First-principles data

Compound & Space group & System & Theory & Remark & Result & experimental value \\
\hline
WNi2 & No. 71 & (110)-oriented surface, 4.2 Å thick layer & r2SCAN meta-GGA & - & density of states within about 0.2 eV of the Fermi level 0.928 states/eV per atom & - \\
RuRhAlSi & F-43m & - & r2SCAN meta-GGA & - & density of states within about 0.4 eV of the Fermi level 0.337 states/eV per atom & - \\
V4W & No. 166 & - & DFT-LDA & - & calculated band gap 0.00 eV & - \\
Ta3Sn & No. 223 & - & DFT (PBEsol) & - & volume 18.2 Å³/atom & volume = 18.36 Å³/atom (diffraction) \\
ordered Sr0.5Ca0.5O2 & No. 12 & - & r2SCAN meta-GGA & doubtful: it relaxed to a cell whose proportions differ from the given one's by over 8% & electron effective mass 0.73 m_e & - \\
MoCoGe & No. 62 & (001)-oriented surface, 10.4 Å thick layer & HSE06 hybrid DFT & doubtful: it includes the strain energy of another functional's geometry & surface energy 2.48 J/m2 & - \\
Pd2PtCu2 & Pm & - & r2SCAN meta-GGA & doubtful: it includes the strain energy of another functional's geometry & energy of mixing from Pt3Cu2 and Pd3Cu2 in the R-3m structure -7.362 meV/atom & - \\
ordered InP0.5As0.5 & No. 31 & (100)-oriented surface, 4.2 Å thick layer & HISS & - & ionization potential 5.91 eV & - \\
Cs2NaYCl6 & Fm-3m & neutral Cl vacancy, 30-atom cell & DFT-LDA & - & net spin moment of the cell 1 μB; largest spin moment on one atom 0.618 μB & - \\
InAl2NP2 & No. 119 & (100)-oriented surface, 7.5 Å thick layer & r2SCAN meta-GGA & - & electron affinity 3.98 eV & - \\
Ba6Au3AsP2 & No. 71 & - & r2SCAN meta-GGA & - & formation energy -1.09 eV/atom & - \\
Pb5Sn2Se7 & No. 2 & neutral selenium vacancy (next to 5 Pb and 1 Sn), 28-site supercell, all Δμ = 0 relative to the elemental phases & r2SCAN meta-GGA & doubtful: it includes the strain energy of another functional's geometry & formation energy 2.31 eV & - \\
Mg3HgTeSe3 & R3m & - & r2SCAN meta-GGA & - & electron effective mass 0.16 m_e & - \\
Fe3Sn & - & (10-10)-oriented film, thickness ≈ 9 Å, Ga substituted for the outermost Sn & r2SCAN meta-GGA & - & work function 4.66 eV & - \\
Ga2AlAsTe3 & No. 8 & (010)-oriented surface, 4.1 Å thick layer & MS0 & - & electron affinity 3.61 eV & - \\
TlGeSbBr6 & No. 149 & neutral interstitial lithium atom, 27-site supercell, all Δμ = 0 relative to the elemental phases & r2SCAN meta-GGA & - & formation energy -0.89 eV & - \\
BaCu2Te2 & No. 62 & (010)-oriented surface, 8.8 Å thick layer & HSE06 hybrid DFT & - & surface energy 0.41 J/m2 & - \\
RhCo4 & No. 166 & (10-11)-oriented surface, 4.4 Å thick layer & r2SCAN meta-GGA & - & density of states within about 0.2 eV of the Fermi level 0.860 states/eV per atom; spin polarisation near the Fermi level -62.60 %; largest spin moment on one atom 2.148 μB & - \\
ZrPdIn2 & No. 63 & (001)-oriented surface, 13.9 Å thick layer & r2SCAN+SOC & - & surface energy 1.49 J/m2 & - \\
SrZnSn2 & P21/m & (010) surface, 4.5 Å film & DFT (PBEsol) & - & work function 4.09 eV & - \\
La5Sn3Br & P63/mcm & neutral La vacancy (7-fold site), 36-atom cell, from the pure elements & MACE-MPA-0 (machine-learned potential) & - & formation energy 1.97 eV & - \\
Hf3PtCu2Zn3 & P-62m & - & DFT (PBEsol) & without LO-TO splitting & highest zone-center phonon 226 cm-1 & - \\
Cd3Zn2SeTe4 & R3m & (11-20) surface, 6.6 Å film & r2SCAN meta-GGA & - & surface energy 0.30 J/m2 & - \\
Pt2CuZn & No. 166 & (11-20)-oriented surface, 8.3 Å thick layer & DFT-LDA & doubtful: it includes the strain energy of another functional's geometry & surface energy 2.10 J/m2 & - \\